monoclinic SnCs4O4 (space group C2/c) / r²SCAN / average volume per atom: 26 A^3/atom [experiment: SnCs4O4 (P21/c): volume 25.88 Å³/atom (diffraction)]